| Crystal | Symmetry | System | measured | Theory | Result |
|---|---|---|---|---|---|
| MgCd2Zn3O6 | - | (10-10)-oriented slab, ~10 Å thick ({11-20} of the parent hexagonal lattice) | - | GGA-PBE | lattice constant a 5.474 Å; lattice constant b 5.889 Å; mean distance to the nearest neighbour 1.986 Å; height between the outermost atoms 8.465 Å |
| baddeleyite-type TaNO | - | - | a = 4.968, b = 5.037, c = 5.185 Å (powder, on the paper's own axes) | GGA-PBEsol | lattice constant a 4.958 Å; lattice constant b 5.028 Å; lattice constant c 5.178 Å |
| Ni3RuPt2 | C2/m | copper at the nickel position (site 1 of 2), dopant: Cu, 5.56% | - | GGA-PBEsol | lattice constant a 4.600 Å; lattice constant b 7.964 Å; lattice constant c 4.422 Å; mean distance from the doped site to its 12 nearest neighbours 2.628 Å; change in volume per atom 0.136 % |
| HfPdAl | F-43m | silver at the palladium position, dopant: Ag, 12.5% | - | GGA-PBEsol | lattice constant a 6.148 Å; mean distance from the doped site to its 8 nearest neighbours 2.693 Å; change in volume per atom 0.503 % |
| ordered CuSe0.25Te0.75 | P-6m2 | - | - | GGA-PBEsol | lattice constant a 4.106 Å; lattice constant c 10.38 Å |
| ordered ZnS0.5Se0.5 | R3m | bismuth at the selenium position, dopant: Bi, 25% | - | GGA-PBEsol | lattice constant a 3.901 Å; lattice constant c 19.71 Å; mean distance from the doped site to its 4 nearest neighbours 2.579 Å; change in volume per atom 4.071 % |
| ordered Mg0.5Zn0.5O | C2/m | aluminum at the zinc position (site 1 of 2), 1/9 substitution | - | GGA-PBE | lattice constant a 13.32 Å; lattice constant b 3.046 Å; lattice constant c 6.057 Å; mean distance from the doped site to its 6 nearest neighbours 1.994 Å; change in volume per atom 0.721 % |
| Pd2Cu3 | P4/mmm | gold at the copper position (site 2 of 4), dopant: Au, 8.33% | - | DFT-LDA | lattice constant a 2.919 Å; lattice constant c 14.81 Å; mean distance from the doped site to its 8 nearest neighbours 2.668 Å; change in volume per atom 2.602 % |